Simulation summary

| Crystal | Space group | Case | Method | Result | experiment |
|---|---|---|---|---|---|
| tetragonal In<sub>2</sub>BP<sub>3</sub> | I-4m2 | - | DFT-PBE | bulk modulus 79 GPa | - |
| antifluorite Rb<sub>2</sub>Se | Fm-3m | - | DFT (r2SCAN) | computed band gap 2.20 eV | - |
| δ-TiH<sub>2</sub> | - | - | MS2 | volume per atom 7.1 A^3/atom | volume 7.25 Å³/atom (diffraction) |
| tetragonal Pb<sub>2</sub>TeS | P4/mmm | - | DFT-PBEsol | ρ 8.020 g cm⁻³; mean nearest-neighbor separation 3.095 angstrom; average distance from Te to its 6 nearest neighbors 3.097 angstrom; average distance from S to its 6 nearest neighbors 3.097 angstrom | - |
| zinc-blende BeS | - | +3% uniaxial deformation along [111] | DFT-PBEsol | arithmetic mean of the Voigt and Reuss shear moduli 64.51 GPa; VRH Young's modulus 156.2 GPa; strain energy 7.105 meV per atom; longitudinal stress in uniaxial tension (+) or compression (−) 5.539 GPa; Hill-averaged Poisson ratio 0.210 | - |
| trigonal AlInN<sub>2</sub> | P3m1 | - | DFT-PBEsol | volume per atom 12.9 A^3/atom | - |
| LiMgPdCd | F-43m | - | DFT-PBE | single-crystal elastic constant C44 46.70 GPa; Hill-averaged Poisson ratio 0.341 | - |
| rhombohedral Hf<sub>2</sub>CN | R-3m | - | PET-OMat-S (machine-learned potential) | ΔH<sub>f</sub> -1.47 eV per atom | - |